DFT results

wurtzite CdS, +1.5% [0001]/[1-100] shear strain by PBEsol => lowest optical phonon at the zone centre (negative if imaginary) 43.60 cm⁻¹, mean lattice thermal conductivity at 300 K 12.88 W/(m K), lattice thermal conductivity across the c axis at 300 K 12.73 W/(m K), lattice thermal conductivity along the c axis at 300 K 13.19 W/(m K), mean lattice thermal conductivity at 300 K with a single isotope of each element 13.51 W/(m K); vs observed: unstrained CdS (P63mc): thermal conductivity 20 W/(m K) (283 K, handbook value), thermal conductivity 20 W/(m K) (along c, 300 K); unstrained CdS (greenockite, P63mc): thermal conductivity 14 W/(m K) (in the basal plane)
AgClF5SnTl [No. 1] by PBEsol => bulk modulus 15 GPa
FeHgZr2 [No. 123] by r2SCAN (remark: without LO-TO splitting) => highest zone-center phonon frequency 204 cm-1
InIr2Zr [No. 123] by LAK => volume 18 Å³/atom
Cr2In [No. 139] by r2SCAN => density 8.434 g/cm³, mean distance to the nearest neighbour 2.528 Å, lattice constant a 3.020 Å, lattice constant c 9.445 Å, mean distance from the In site to its 14 nearest neighbours 2.883 Å
RbAuF6 [R-3] by vdW-DF-C09 => volume 15 Å³/atom
ordered Hf0.5Zr0.5B2 [No. 71] by optB86b-vdW => density of states within about 0.2 eV of the Fermi level 0.104 states/eV per atom
Cd2GeS4 [No. 121] by HSE06 => computed smallest direct gap 3.168 eV, hole mass (harmonic mean over directions) 0.837 m_e
ordered Cs0.5Rb0.5HCl2 [No. 97] by r2SCAN => formation energy -1.5 eV/atom
HfO4Sn [No. 65] by r2SCAN => lowest optical phonon at the zone centre (negative if imaginary) 121.2 cm⁻¹, mean lattice thermal conductivity at 300 K 32.54 W/(m K), mean lattice thermal conductivity at 300 K with a single isotope of each element 33.15 W/(m K)
ordered AlAs0.75Sb0.25 [No. 156] by r2SCAN (remark: without LO-TO splitting) => highest zone-center phonon frequency 381 cm-1
brownmillerite In2O5Sr2, under uniaxial strain of -1.6% in the [100] direction by SG4 => energy relative to the unstrained cell 1.359 meV/atom, uniaxial stress, positive in tension -1.617 GPa
GaRu6Sn4Zn [No. 191] by PBEsol => volume 19 Å³/atom
Ce3Na2RbS6 [No. 12] by PBEsol+SOC => largest spin moment on one atom 0.866 μB, largest orbital moment on one atom, in size 0.686 μB, energy of mixing from RbCeS2 and NaCeS2 in the R-3m structure 29.26 meV/atom
SnMoS4 [Cm], +3% biaxial strain in the (100) plane by r2SCAN+rVV10 (remark: doubtful: this method may have relaxed the cell to another structure than the given one) => density of states within about 0.2 eV of the Fermi level 0.249 states/eV per atom, energy relative to the unstrained cell 15.66 meV/atom, mean in-plane stress, positive in tension 3.572 GPa
Ti3Y [No. 194] by PBEsol => density of states within about 0.2 eV of the Fermi level 1.262 states/eV per atom
AsB3PSb [No. 44], under 3 GPa pressure by WC => volume 14 Å³/atom
BrCl2Na [No. 166] by LDA => mean electron effective mass 0.74 m_e
Br4Cl2HfK2 [No. 12] by SevenNet-l3i5 (machine-learned potential) => formation energy -1.8 eV/atom
ordered SiSbTe0.5Se2.5 [No. 1], under 3 GPa pressure by rVV10 => lowest optical phonon at the zone centre (negative if imaginary) 39.43 cm⁻¹
AsLaSSr [No. 160] by r2SCAN (remark: without LO-TO splitting) => highest zone-center phonon frequency 209 cm-1
BiMoSb [No. 139] by PBEsol+DMFT => largest lasting moment of a d shell in the paramagnet 0.066 μB, largest instantaneous moment of a d shell 1.761 μB, mass enhancement of the quasiparticles 1.072
Al2CoLaZn [No. 123] by r2SCAN => formation energy -0.4 eV/atom
rhombohedral BaO3Ti, under 4 GPa pressure by PET-OMAD-S (machine-learned potential) (remark: without LO-TO splitting) => highest zone-center phonon frequency 500 cm-1; vs observed: BaO3Ti (R3m) at ambient pressure: highest zone-centre phonon 522 cm⁻¹ (single crystal, Raman scattering)
ferruccite (BF4Na), under 3 GPa pressure by PBEsol => volume 11 Å³/atom; vs observed: BF4Na (Cmcm) at ambient pressure: volume 12.11 Å³/atom (diffraction)
GeSe2 [Pa-3], on the lattice of PbSe2 by PBEsol => computed band gap 0.3 eV; vs observed: unstrained GeSe2 (P21/c): band gap 2.74 eV (at an unstated temperature)
TaPt3 [P4/mmm] by PBEsol => phonon-limited resistivity at 300 K 10 μΩ cm
AlB4P4Sb [No. 82] by HISS => computed smallest direct gap 2.757 eV
Al2Co5FeV4 [No. 139] by AM05 (remark: doubtful: it includes the strain energy of another functional's geometry) => energy of mixing from V2Fe3Al and V2Co3Al in the P4/mmm structure -3.088 meV/atom
AsIn4NPSb [No. 8], uniaxial [010] strain of +1.5%, laterally clamped by r2SCAN => mean distance to the nearest neighbour 2.433 Å, shortest distance from P to its first shell of neighbours 2.564 Å, longest distance from P to its first shell of neighbours 2.600 Å
MgScPdNi [F-43m] by PBEsol => bulk modulus 111 GPa
AlCu2La [No. 194] by PBEsol => formation energy -0.3 eV/atom